Simulation summary

compound & symmetry & case & theory & result & experimental value \\
\hline
VPt4Ni3Si4 & Pm & - & DFT-r2SCAN & density 11.92 g/cm^3; ⟨d$_{NN}$⟩ 2.339 Å; lattice parameter along the a axis 5.953 Å; unit-cell edge length b 3.681 Å; c-axis length 7.119 Å; angle β between the conventional lattice vectors a and c 90.44 degrees & - \\
tetragonal InSc$_2$YC & P4/mmm & - & DFT-r2SCAN & density 4.947 g/cm^3; ⟨d$_{NN}$⟩ 2.514 Å; lattice parameter along the a axis 4.595 Å; c-axis length 4.860 Å; average of the 6 shortest interatomic distances from the C site 2.341 Å & - \\
orthorhombic In$_3$Y$_3$Si & Imm2 & - & DFT-PBEsol & density 6.089 g/cm^3; ⟨d$_{NN}$⟩ 2.834 Å; lattice parameter along the a axis 4.152 Å; unit-cell edge length b 4.374 Å; c-axis length 19.20 Å; d$_{avg}$ (Y site to first-shell neighbours) 3.225 Å & - \\
orthorhombic Zn$_6$Au$_2$PdTa$_3$ & Cmmm & - & DFT-r2SCAN & density 12.87 g/cm^3; ⟨d$_{NN}$⟩ 2.723 Å; lattice parameter along the a axis 4.049 Å; unit-cell edge length b 12.12 Å; c-axis length 7.547 Å; average of the 12 shortest interatomic distances from the Pd site 2.751 Å & - \\
monoclinic Be$_2$Cd$_5$STe$_6$ & Cm & - & DFT-r2SCAN & density 5.505 g/cm^3; ⟨d$_{NN}$⟩ 2.537 Å; lattice parameter along the a axis 14.41 Å; unit-cell edge length b 4.363 Å; c-axis length 13.28 Å; angle β between the conventional lattice vectors a and c 95.67 degrees & - \\
triclinic Sb$_4$SeO$_7$ & P$\bar{1}$ & - & rev-vdW-DF2 & density 5.877 g/cm^3; ⟨d$_{NN}$⟩ 2.061 Å; lattice parameter along the a axis 6.601 Å; unit-cell edge length b 6.677 Å; c-axis length 9.505 Å; d$_{avg}$ (Sb site to first-shell neighbours) 2.054 Å & - \\
tetragonal SnGaYSi & P4/mmm & - & DFT-r2SCAN & density 5.997 g/cm^3; ⟨d$_{NN}$⟩ 2.897 Å; lattice parameter along the a axis 4.315 Å; c-axis length 9.083 Å; average of the 12 shortest interatomic distances from the Sn site 3.294 Å & - \\
tetragonal AgSbH$_6$ & P4/mmm & P4/mmm atomic arrangement with 67% mixed pairs & DFT-r2SCAN & density 3.782 g/cm^3; ⟨d$_{NN}$⟩ 1.845 Å & - \\
CuAgAl2Te4 & Ama2 & - & DFT-r2SCAN & density 5.218 g/cm^3; ⟨d$_{NN}$⟩ 2.600 Å; lattice parameter along the a axis 8.717 Å; unit-cell edge length b 8.715 Å; c-axis length 12.33 Å & - \\
Gd2InO2 & I4/mmm & - & DFT-PBEsol & density 7.443 g/cm^3; ⟨d$_{NN}$⟩ 2.507 Å; lattice parameter along the a axis 3.843 Å; c-axis length 13.94 Å; average of the 20 shortest interatomic distances from the In site 3.794 Å & - \\
orthorhombic ordered SnS$_{0.5}$Se$_{1.5}$ & Pmm2 & - & rVV10 & density 4.972 g/cm^3; ⟨d$_{NN}$⟩ 2.582 Å; lattice parameter along the a axis 4.407 Å; unit-cell edge length b 11.24 Å; c-axis length 6.829 Å; average of the 6 shortest interatomic distances from the Sn site 2.961 Å & - \\
monoclinic C$_{10}$Br$_8$ & P2$_1$/c & - & r2SCAN+D3(BJ) & density 3.280 g/cm^3; ⟨d$_{NN}$⟩ 1.611 Å; lattice parameter along the a axis 10.04 Å; unit-cell edge length b 9.648 Å; c-axis length 8.273 Å; angle β between the conventional lattice vectors a and c 106.3 degrees & - \\
rhombohedral Al$_7$Sb$_5$As$_2$ & R3m & - & DFT-r2SCAN & density 4.073 g/cm^3; ⟨d$_{NN}$⟩ 2.586 Å; lattice parameter along the a axis 4.272 Å; c-axis length 73.31 Å; average of the 4 shortest interatomic distances from the Sb site 2.648 Å & - \\
Cu2CrGeSe4 & I-42m & - & DFT-r2SCAN & density 5.317 g/cm^3; ⟨d$_{NN}$⟩ 2.416 Å; lattice parameter along the a axis 5.765 Å; c-axis length 10.67 Å; average of the 4 shortest interatomic distances from the Ge site 2.396 Å & - \\
hexagonal BiSF & P6$_3$mc & - & r2SCAN+D3(BJ) & density 6.758 g/cm^3; ⟨d$_{NN}$⟩ 2.554 Å; lattice parameter along the a axis 4.039 Å; c-axis length 9.047 Å; minimum distance from Bi to any other atom 2.458 Å & - \\
cubic VTlN$_2$ & Fd$\bar{3}$m & - & DFT-PBEsol & density 6.852 g/cm^3; ⟨d$_{NN}$⟩ 2.179 Å; lattice parameter along the a axis 8.190 Å; average of the 20 shortest interatomic distances from the Tl site 3.456 Å & - \\
ScNi2 & Fd-3m & - & DFT-PBEsol & density 6.824 g/cm^3; ⟨d$_{NN}$⟩ 2.547 Å; lattice parameter along the a axis 6.812 Å; average of the 16 shortest interatomic distances from the Sc site 2.855 Å & a = 6.926 Å (diffraction) \\
trigonal Ni$_2$Ir$_5$Ge$_4$ & P3m1 & - & DFT-r2SCAN & density 14.24 g/cm^3; ⟨d$_{NN}$⟩ 2.479 Å; lattice parameter along the a axis 4.041 Å; c-axis length 11.28 Å; d$_{avg}$ (Ir site to first-shell neighbours) 2.762 Å & - \\
Al2Te3 & R-3c & - & DFT-r2SCAN & density 5.370 g/cm^3; ⟨d$_{NN}$⟩ 2.766 Å; lattice parameter along the a axis 7.015 Å; c-axis length 19.02 Å; average of the 6 shortest interatomic distances from the Al site 2.805 Å & Al2Te3 (phase not stated): density 4.5 g/cm³ (300 K) \\
tetragonal AgBiSe$_2$ & P$\bar{4}$2$_1$m & - & DFT-PBEsol & density 7.600 g/cm^3; ⟨d$_{NN}$⟩ 2.714 Å; lattice parameter along the a axis 6.842 Å; c-axis length 4.432 Å; average of the 6 shortest interatomic distances from the Bi site 2.936 Å & AgBiSe2 (room-temperature phase, hexagonal, P-3m1): density 7.94 g/cm³ (298 K, X-ray) \\
cubic SnAuSb & P2$_1$3 & under biaxial strain of +2% in the (001) plane & DFT-r2SCAN & density 9.467 g/cm^3; ⟨d$_{NN}$⟩ 2.792 Å; shortest center-to-vertex distance in the Sb coordination polyhedron 2.789 Å; longest center-to-vertex distance in the Sb coordination polyhedron 2.898 Å; lattice strain Δd/d$_0$ of the (001) planes -1.369 % & - \\
rhombohedral AlIn$_2$NiO$_6$ & R3 & - & DFT-r2SCAN & density 6.545 g/cm^3; ⟨d$_{NN}$⟩ 1.955 Å; lattice parameter along the a axis 5.187 Å; c-axis length 13.44 Å; average of the 6 shortest interatomic distances from the Ni site 1.990 Å & - \\
tetragonal Fe$_4$LaCaGe$_4$ & P4/mmm & - & DFT-PBEsol & density 7.036 g/cm^3; ⟨d$_{NN}$⟩ 2.485 Å; lattice parameter along the a axis 4.016 Å; c-axis length 10.14 Å; average of the 4 shortest interatomic distances from the Fe site 2.318 Å & - \\
tetragonal SnCdPb$_2$Te$_4$ & I4/mmm & - & DFT-r2SCAN & density 7.368 g/cm^3; ⟨d$_{NN}$⟩ 3.133 Å; lattice parameter along the a axis 6.404 Å; c-axis length 25.41 Å & - \\
hexagonal ZnSnSSe & P6$_3$mc & - & DFT-HSE06 & density 4.315 g/cm^3; ⟨d$_{NN}$⟩ 2.510 Å; lattice parameter along the a axis 3.980 Å; c-axis length 16.56 Å; average of the 4 shortest interatomic distances from the Sn site 2.917 Å & - \\
monoclinic Sn$_2$FeTi$_5$O & Cm & - & DFT-r2SCAN & density 6.441 g/cm^3; ⟨d$_{NN}$⟩ 2.262 Å; lattice parameter along the a axis 9.992 Å; unit-cell edge length b 5.964 Å; c-axis length 4.749 Å; angle β between the conventional lattice vectors a and c 91.80 degrees & - \\
monoclinic In$_3$Te$_4$ & C2/m & - & DFT-PBEsol & density 6.536 g/cm^3; ⟨d$_{NN}$⟩ 2.938 Å; lattice parameter along the a axis 15.06 Å; unit-cell edge length b 4.254 Å; c-axis length 7.336 Å; angle β between the conventional lattice vectors a and c 112.4 degrees & - \\
tetragonal PbRbCl$_3$ & I4/mcm & - & DFT-HSE06 & density 3.818 g/cm^3; ⟨d$_{NN}$⟩ 2.985 Å; lattice parameter along the a axis 7.786 Å; c-axis length 11.45 Å; minimum distance from Pb to any other atom 2.863 Å & - \\
RbLiAgF6 & P-31c & - & DFT-r2SCAN & density 3.539 g/cm^3; ⟨d$_{NN}$⟩ 2.076 Å; lattice parameter along the a axis 5.245 Å; c-axis length 12.38 Å; average of the 6 shortest interatomic distances from the Rb site 2.772 Å & - \\
C4H6N2S2Ge & Pmmn & - & HSE06+D3 & density 1.737 g/cm^3; ⟨d$_{NN}$⟩ 1.229 Å; lattice parameter along the a axis 7.571 Å; unit-cell edge length b 9.840 Å; c-axis length 5.616 Å; average of the 4 shortest interatomic distances from the Ge site 1.886 Å & - \\
cubic AlFe & Pm$\bar{3}$m & -2% uniaxial strain parallel to [110] & DFT-PBEsol & density 6.028 g/cm^3; ⟨d$_{NN}$⟩ 2.441 Å; shortest center-to-vertex distance in the Al coordination polyhedron 2.441 Å; longest center-to-vertex distance in the Al coordination polyhedron 2.472 Å; average lateral strain 0.537 % & unstrained AlFe (Pm-3m): density 5.56 g/cm³ \\
orthorhombic TaYN$_2$O & Ima2 & - & DFT-PBEsol & density 8.530 g/cm^3; ⟨d$_{NN}$⟩ 2.072 Å; lattice parameter along the a axis 7.769 Å; unit-cell edge length b 5.582 Å; c-axis length 5.635 Å; minimum distance from Ta to any other atom 2.006 Å & - \\